| Compound | Space group | Case | observed | Theory | Result |
|---|---|---|---|---|---|
| HfPt$_{6}$Al | Amm2 | - | - | HSE | volume per atom 15.3 A^3/atom |
| hexaiodobenzene (C$_{6}$I$_{6}$) | - | - | volume = 25.07 Å³/atom (100 K, diffraction) | r²SCAN+D3(BJ)-ATM | volume per atom 25.7 A^3/atom |
| Ga$_{2}$ScAlO$_{6}$ | C2/m | - | - | WC | hole effective mass (harmonic mean over directions) 1.095 mₑ |
| magnesium boron nitride | P4/mmm | - | - | r²SCAN | calculated minimum vertical band gap 0.843 eV |
| krypton | Fm-3m | at 6 GPa | - | HSE06+BSE | median of the energy distribution of optical transitions 11.11 eV |
| InGa$_{3}$N$_{3}$Sb | P3m1 | - | - | GGA-PBEsol | average DOS within approximately ±0.2 eV of the Fermi level 0.179 states/eV per atom |
| MoFe$_{2}$Pt$_{3}$ | P4/mmm | biaxially strained by -2.4% in the (001) plane | - | GGA-PBEsol | unit-cell parameter a 2.637 Å; c lattice constant 11.70 Å; mass density 16.19 g/cm^3; mean nearest-neighbor separation 2.637 Å; shortest Fe–X distance (X in the first shell) 2.637 Å; largest Fe–ligand distance in the first coordination shell 2.681 Å |
| Ta4TiV3Fe4 | P2/m | - | - | vdW-DF2 | calculated energy gap 0.00 eV |